{"compound": "Ga₅InMg₆(010) surface", "space_group": "#12", "system": "6.4 Å thick layer", "method": "r²SCAN+D3(BJ)", "density of electronic states g(E) within roughly 0.2 eV on either side of the Fermi level [states/eV per atom]": 0.451}
{"compound": "InRh₂Y₂(010) surface", "space_group": "#71", "system": "5.8 Å thick layer", "method": "DFT-HSE06", "calculated VBM–CBM gap [eV]": 0.00}
{"compound": "La3PSe2", "space_group": "C2/m", "system": "(010) surface, 6.4 Å film", "method": "HSE12s", "remark": "doubtful: it includes the strain energy of another functional's geometry", "surface energy [J/m²]": 1.23}
{"compound": "purple plague (Al₂Au)", "system": "molybdenum substituting for gold (MoAu), dopant: Mo, 25%", "method": "SCAN", "density of electronic states g(E) within roughly 0.4 eV on either side of the Fermi level [states/eV per atom]": 0.437}
{"compound": "W₃VNb₄", "space_group": "#65", "method": "HISS", "density of electronic states g(E) within roughly 0.4 eV on either side of the Fermi level [states/eV per atom]": 0.764, "mixing enthalpy with respect to Cmmm V₅W₃ and Cmmm Nb₅W₃ [meV atom⁻¹]": 39.22}
{"compound": "Co₄IrTi", "space_group": "#216", "method": "DFT-r2SCAN", "remark": "doubtful", "lattice parameter a [Å]": 6.624, "theoretical density [g cm⁻³]": 10.87, "average nearest-neighbour interatomic distance [Å]": 2.475, "Ti–neighbour distance averaged over the 16 closest atoms [Å]": 2.777}
{"compound": "SnRu₅Ti₄(110) surface", "space_group": "#123", "system": "4.3 Å thick layer", "method": "DFT-PBEsol", "workfunction [eV]": 4.58}
{"compound": "PdRaO₃", "space_group": "#186", "system": "neutral palladium vacancy (VPd), 30 atoms per supercell", "method": "HISS", "calculated energy gap between occupied and unoccupied states [eV]": 1.059, "net spin magnetic moment per cell [μB]": 4, "largest local spin magnetic moment μ_spin [μB]": 0.817}
{"compound": "ordered In₀.₅Ga₀.₅N", "space_group": "#38", "system": "neutral gallium vacancy (VGa) (site 2 of 2), 32 atoms per supercell", "measured": "In0.5Ga0.5N (alloy, wurtzite, P63mc): band gap = 1.75 eV (film, 295 K, optical absorption)", "method": "DFT-HSE06", "calculated largest energy gap near the Fermi level [eV]": 0.804, "calculated energy gap between occupied and unoccupied states [eV]": 0.804, "net spin magnetic moment per cell [μB]": 3, "largest local spin magnetic moment μ_spin [μB]": 0.749}
{"compound": "VIr2Al8", "space_group": "Immm", "system": "(001) surface, 16.6 Å film", "method": "r²SCAN+SOC", "density of electronic states g(E) within roughly 0.2 eV on either side of the Fermi level [states/eV per atom]": 0.337}
{"compound": "ZnS", "space_group": "#156", "system": "hafnium substituting for zinc (HfZn) (site 2 of 8), substitution level 1/24", "method": "r²SCAN+D3(BJ)-ATM", "remark": "doubtful: the moment doesn't fit the electron count, so bands are partly filled on this k-mesh", "net spin magnetic moment per cell [μB]": 1.875, "largest local spin magnetic moment μ_spin [μB]": 0.793}
{"compound": "MoNbTa₄", "space_group": "#38", "method": "DFT-PBEsol", "V/N [Å^3/atom]": 17.1}
{"compound": "ZnAu₅Pd₆", "space_group": "#71", "system": "platinum substituting for gold (PtAu) (site 2 of 3), dopant: Pt, 10%", "method": "HSEsol", "density of electronic states g(E) within roughly 0.4 eV on either side of the Fermi level [states/eV per atom]": 0.417}
{"compound": "Ta3Mo3CN3", "space_group": "P4mm", "system": "W substituting for Mo (next to 2 N), 1 in 12", "method": "TM", "density of electronic states g(E) within roughly 0.4 eV on either side of the Fermi level [states/eV per atom]": 0.399}
{"compound": "SnCuHf", "space_group": "#139", "method": "DFT (LDA)", "density of electronic states g(E) within roughly 0.4 eV on either side of the Fermi level [states/eV per atom]": 0.383}
{"compound": "Sc2V3O8", "space_group": "C2/m", "method": "DFT-PBEsol", "density of electronic states g(E) within roughly 0.4 eV on either side of the Fermi level [states/eV per atom]": 0.474, "degree of spin polarisation around EF [%]": 69.24, "largest local spin magnetic moment μ_spin [μB]": 1.369}